Ca2Ni6SnC in R-3m, no. 166 (ε_biax = +1.2% in the (0001) plane) was studied in r²SCAN (remark: doubtful: the average over energy may be far from the value at the Fermi level itself, and can even change the other way), where its density of states within about 0.2 eV of the Fermi level equals 0.521 states/eV per atom.
Within PBEsol, KMgBiI6 in P312 is found to have an elastic constant C33 of 9.60 GPa, an elastic constant C44 of 4.58 GPa, a Poisson's ratio (Hill average) of 0.323, a longitudinal speed of sound in a polycrystal of 1.953 km/s, a transverse speed of sound in a polycrystal of 1.000 km/s and an elastic Debye temperature of 95.19 K.
C14H8Se2 in Pbca, no. 61 was studied in rVV10, where its volume equals 11.3 Å³ per atom. Measurements on it find a volume of 11.95 Å³/atom (293 K, diffraction).
Within mBEEF, In3Ga5As7Sb in Pm, no. 6 (remark: doubtful) is found to have an extinction coefficient at 589 nm of 0.966.
Within r²SCAN, Ru6Al4SiGe in C2/m (+1% uniaxial strain along [100]) is found to have a volume of 13.2 Å³ per atom.
fluorine in I4/m, no. 87 was studied in HSE06+D3 (remark: doubtful: two programs disagree under rev-vdW-DF2), where its lattice constant a equals 9.493 Å and its lattice constant c equals 3.123 Å.
Within MACE-MPA-0 (machine-learned potential), Ru7Si2O12 in C2/c, no. 15 (in the Fe7Si2O12 lattice) (remark: without LO-TO splitting) is found to have a highest zone-center phonon frequency of 701 cm⁻¹.
Within LDA, NaAu3HfTe4 in P-43m, no. 215 is found to have a hole mass (harmonic mean over directions) of 0.342 m_e.
Within PBEsol, HfTiTl4Al6 in Pmm2, no. 25 is found to have a volume of 20.2 Å³ per atom.
V6Pt7 in R-3m, no. 166 was studied in r²SCAN (remark: doubtful), where its volume equals 15.5 Å³ per atom.
Fe3Pd in Immm, no. 71 was studied in PBEsol, where its volume equals 12.3 Å³ per atom. In experiments on Fe3Pd (Pm-3m), the volume is 13.91 Å³/atom (diffraction).
VPt2S6 in R-3, no. 148 (ferromagnetic (10-11) sheets with alternating magnetization) was studied in HISS (remark: doubtful: the run may have ended in a false, metastable or unconverged electronic or spin state), where its net magnetic moment equals 0.03 μB per atom.